Computed values

[PET-OMat-S (machine-learned potential)] intermetallic PtNi3AuZn3 [P-4m2] (remark: without LO-TO splitting): highest zone-center phonon frequency = 219 cm-1
[rigid-ion Morse (force field)] B4 magnesium monoxide (remark: without LO-TO splitting): highest zone-center phonon frequency = 611 cm-1; vs measured: MgO (rocksalt, Fm-3m): highest zone-centre phonon = 396 cm⁻¹ (single crystal, 300 K, infrared spectroscopic ellipsometry)
[PET-OMat-S (machine-learned potential)] hafnium niobium nitride HfNbN2 [P-6] (remark: without LO-TO splitting): highest zone-center phonon frequency = 661 cm-1
[rigid-ion Morse (force field)] Ruddlesden-Popper dibarium stannate, ε_biax = -3.6% in the (001) plane (remark: without LO-TO splitting): highest zone-center phonon frequency = 821 cm-1